DFT results

## BaPbSn2O6 (P4/mmm, #123), +1% axial strain along [001] at fixed cross-section
WC results
computed smallest direct gap: 1.312 eV

## Zr3Si3N8 (R3, #146), uniaxial strain ∥ [0001]: -1%
PBE0@PBE results
computed smallest direct gap: 4.475 eV

## Mo2STe3 (Imm2, #44), -1% isotropic strain within the (010) plane
rev-vdW-DF2 results
computed smallest direct gap: 0.830 eV

## trigonal tellurium, +1.5% isotropic strain within the (10-10) plane
HSE06+D3(BJ) results
computed smallest direct gap: 0.561 eV
measured: unstrained Te (P3121): band gap 0.33 eV